Simulation summary

Crystal  Symmetry  Case  Method  Result  experiment
Cd5STe4  R3m  -  GGA-PBE  calculated lowest direct bandgap 0.272 eV  -
ordered BaZr0.5Ti0.5O3  Fm-3m, no. 225  Nb replacing Ti (Nb_Ti), substitution level 1/4  HSE  calculated largest eigenvalue gap in the neighborhood of the Fermi level 3.727 eV; calculated ε(lowest unoccupied) − ε(highest occupied) 0.000 eV  undoped BaZr0.5Ti0.5O3 (alloy, Pm-3m): band gap = 3.3 eV (diffuse reflectance)